DFT results

Q: What does PET-MAD-S 1.6 (machine-learned potential) give for FeB-type TiSi in Pnma, #62 (+0.8% equibiaxial strain in (100))?
A: The volume is 15.0 Å³ per atom.

Q: What does RPA@r2SCAN give for MgSnSeO6 in P312, #149?
A: The formation enthalpy is -1.56 eV atom⁻¹.

Q: What does DFT (LDA) give for Sc6InBi2S3 in C2/m, #12 (remark: doubtful: it includes the strain energy of another functional's geometry)?
A: The formation enthalpy is -1.35 eV atom⁻¹.

Task: estimate the SevenNet-l3i5 (machine-learned potential) result for MgPt2In in I4/mmm.
Answer: B_0 147 GPa

Task: estimate the DFT-HSE06 result for MgRhCuGa in F-43m.
Answer: B_0 129 GPa

Task: estimate the DFT-r2SCAN result for Cd3HgS3Te in P3m1, #156.
Answer: volume 27.8 Å³ per atom

Task: estimate the MACE-MPA-0 (machine-learned potential) result for ZnB2SiO6 in R-3, #148.
Answer: formation enthalpy -2.41 eV atom⁻¹

Task: estimate the SevenNet-0 (machine-learned potential) result for In3Al2P4Sb in Imm2, #44 (uniaxial strain ε = +1.6% along [100]) (remark: without LO-TO splitting).
Answer: highest optical phonon frequency at Γ 368 1/cm

Task: estimate the DFT (LDA) result for ordered MgS0.6Se0.4 in I-4m2, #119.
Answer: G_H 18.04 GPa, VRH-averaged elastic modulus E 48.91 GPa, elastic stiffness constant C11 86.92 GPa, elastic stiffness constant C12 34.35 GPa and elastic stiffness constant C13 49.61 GPa

Task: estimate the DFT-HSE06 result for Cs3LiMoWO8 in P3m1, #156.
Answer: calculated electronic band gap 5.95 eV

Q: What does DFT-HSE06 give for Mo3Co3Al2 in R32, #155?
A: The D(E) averaged from about 0.2 eV below to about 0.2 eV above E_F is 0.623 states/eV per atom, the G_H is 52.58 GPa, the VRH-averaged elastic modulus E is 146.2 GPa, the elastic stiffness constant C11 is 297.7 GPa, the elastic stiffness constant C12 is 222.0 GPa and the elastic stiffness constant C13 is 156.9 GPa.

Task: estimate the DFT-PBEsol result for Sc8Li3Mg in Cm, #8.
Answer: D(E) averaged from about 0.4 eV below to about 0.4 eV above E_F 1.334 states/eV per atom and highest Γ-point phonon frequency of the simulation cell 323.2 1/cm

Q: What does r2SCAN+rVV10 give for HfPtS2Se2 in C2/m, #12?
A: The directionally averaged hole effective mass (harmonic mean) is 0.316 m_0.

Q: What does DFT-PBEsol give for Sc3Ag2Al in P-3m1?
A: The B_0 is 89 GPa.

Q: What does MACE-MPA-0 (machine-learned potential) give for PdPtSn2 in Pmn21?
A: The highest Γ-point phonon frequency of the simulation cell is 170.4 1/cm and the enthalpy of mixing ΔH_mix from the Pnma end members PdSn and PtSn is -7.853 meV/atom.

Q: What does DFT-r2SCAN give for Ca3Hf3Sb2P4 in P-1?
A: The volume is 23.2 Å³ per atom.

Task: estimate the SCAN+rVV10 result for TiPtCu in P-6m2.
Answer: D(E) averaged from about 0.2 eV below to about 0.2 eV above E_F 0.919 states/eV per atom and mean Fermi speed 4.209 10⁵ m/s

Q: What does DFT-r2SCAN give for Si3GeSn2 in I-4m2, #119?
A: The formation enthalpy is 0.14 eV atom⁻¹.

Q: What does DFT-PBEsol give for Mg4Se3S in P63mc?
A: The mean phonon thermal conductivity κ_ph at a temperature of 300 K is 8.914 W/(m·K), the κ_L perpendicular to c at room temperature is 8.342 W/(m·K), the phonon thermal conductivity along the c-axis at room temperature is 10.06 W/(m·K) and the orientation-averaged phonon thermal conductivity at room temperature for isotopically pure material is 9.293 W/(m·K).

Q: What does PBEsol+SOC give for Ir2ZnAl in P4/mmm, #123?
A: The D(E) averaged from about 0.2 eV below to about 0.2 eV above E_F is 0.307 states/eV per atom.

Task: estimate the vdW-DF2 result for B4NP2As in Pmm2.
Answer: volume 11.5 Å³ per atom

Task: estimate the DFT-r2SCAN result for ordered Cd0.75Zn0.25Se in P-43m, #215 (under 10 GPa pressure).
Answer: calculated minimum direct band gap 1.543 eV

Q: What does HSE06+D3(BJ) give for Al2Sn3SiO11 in P1, #1?
A: The formation enthalpy is -2.09 eV atom⁻¹.

Q: What does DFT-PBEsol give for Ir5Pt in Cmmm, #65 (+1% equibiaxial strain in (001))?
A: The D(E) averaged from about 0.2 eV below to about 0.2 eV above E_F is 1.014 states/eV per atom, the strain energy is 5.462 meV/atom and the avg. in-plane stress (+ = tension) is 5.953 GPa.

Task: estimate the DFT-r2SCAN result for ordered MgSe0.25Te0.75 in I-42m, #121 (-1.6% equibiaxial strain in (001)).
Answer: unit-cell edge length a 6.237 Å, unit-cell parameter c 12.91 Å, crystal density 3.697 g cm⁻³, average nearest-neighbour interatomic distance 2.664 Å, shortest Mg–neighbor distance in the first coordination shell 2.594 Å and distance from Mg to its farthest first-shell neighbor 2.793 Å

Task: estimate the DFT-r2SCAN result for BaCa in Cmmm (on the lattice of BaSr).
Answer: average nearest-neighbour interatomic distance 4.268 Å and average nearest-neighbor distance at the 8-coordinate Ca site 4.270 Å

Q: What does DFT (LDA) give for OsRuSe4 in P2_1/c, #14 (remark: doubtful: it includes the strain energy of another functional's geometry)?
A: The enthalpy of mixing ΔH_mix from the Pa-3 end members RuSe2 and OsSe2 is -1.231 meV/atom.

Q: What does WC give for Mg2BeTe3 in Cc?
A: The electron effective mass m* is 0.16 m_0.

Task: estimate the MACE-MPA-0+D3(BJ) (machine-learned potential) result for Cd3ZnS3Te in Pm, #6 (-1% equibiaxial strain in (010)).
Answer: minimum optical phonon frequency ω_min at the Γ point (imaginary modes negative) 35.77 1/cm

Task: estimate the r2SCAN+rVV10 result for Zn3Te2O in Cmc21.
Answer: volume 21.1 Å³ per atom

Task: estimate the DFT-PBEsol result for MgAl2O4 spinel (+2.4% strain along the [111] axis, no transverse cell relaxation) (remark: without LO-TO splitting).
Answer: highest optical phonon frequency at Γ 722 1/cm
In the lab, unstrained MgAl2O4 (cubic spinel, Fd-3m) shows a highest zone-centre phonon of 768 cm⁻¹ (single crystal, confocal Raman).

Task: estimate the DFT-r2SCAN result for LiYOSe in R3m, #160.
Answer: formation enthalpy -2.43 eV atom⁻¹